Calculated properties

crystal, symmetry, case, observed, method, remark, static permittivity
Mg4BeSe5, I-4, -, -, r2SCAN meta-GGA, -, 7.1
SnCdBeSiP4, I-4, -, -, r2SCAN meta-GGA, -, 12.1
ordered Mg0.75Cd0.25O, P-43m, -, -, DFT (PBEsol), -, 6.8
K4ZnSb2, R-3m, -1% biaxial strain in the (10-10) plane, -, r2SCAN meta-GGA, -, 7.7
Mg2HfO4, C2/m, -2.25% biaxial strain in the (100) plane, -, r2SCAN meta-GGA, -, 12.2
ordered BiOCl0.5I0.5, P4mm, -, -, DFT (PBEsol), -, 42.5
ZrBaN2, P4/nmm, -, -, BLYP, doubtful, 37.8
CaIrO3-type MgGeO3, -, under biaxial strain of -1% in the (100) plane, "unstrained MgGeO3 (Pbca): static permittivity 6.8 (polycrystal, microwave dielectric measurement)", DFT (PBEsol), -, 17.9
LuSbO4, P2_1/c, -, -, r2SCAN meta-GGA, -, 15.1
ordered Mg0.25Zn0.75Se, P-43m, -, -, r2SCAN+D4, -, 8.6
GaBiO3, Cm, at 9 GPa, -, r2SCAN meta-GGA, doubtful: two programs disagree under PBEsol, 99.3
zinc-blende AlP, F-43m, uniaxial strain ∥ [111]: +3.6%, unstrained AlP (F-43m): static permittivity 9.8 (300 K), r2SCAN+D3(BJ)-ATM, -, 9.6
Y2InCu3O6, C2/m, -, -, DFT (PBEsol), -, 10.8
AgSrO2, C2/m, uniaxial strain ∥ [001]: +2.4%, -, r2SCAN meta-GGA, doubtful, 17.2
CaSrNI, P6_3mc, -, -, r2SCAN meta-GGA, -, 14.0
ScPdP, F-43m, -, -, DFT (PBEsol), doubtful, 18.8